DFT results

r2SCAN+U+rVV10 gives VCrCl4 (C2/c) a volume of 22.3 Å³ per atom.
r2SCAN+U+rVV10 predicts that Li2V4O9 (P4/n) has a volume of 15.3 Å³ per atom.
PBE predicts that BaI6 (P4/mcc) has a volume of 64.8 Å³ per atom.
HSE06 predicts that silver tetrafluoroaurate (I4/mcm) has a volume of 15.8 Å³ per atom. Experiment gives it a volume of 15.12 Å³/atom (diffraction).
r2SCAN+rVV10 predicts that ArCr2CBr2 (P-3m1) has a volume of 18.7 Å³ per atom.
r2SCAN+rVV10 predicts that Mg3SbAs (Pnma) has a volume of 26.2 Å³ per atom.
r2SCAN+rVV10 gives zirconium silicon selenide (P4/nmm) a volume of 18.6 Å³ per atom. In experiments on ZrSiSe (P4/nmm), the volume is 18.30 Å³/atom (diffraction).
r2SCAN gives Fe3Ti2Si (P6_3/mmc) (spin-paired calculation) a volume of 12.2 Å³ per atom.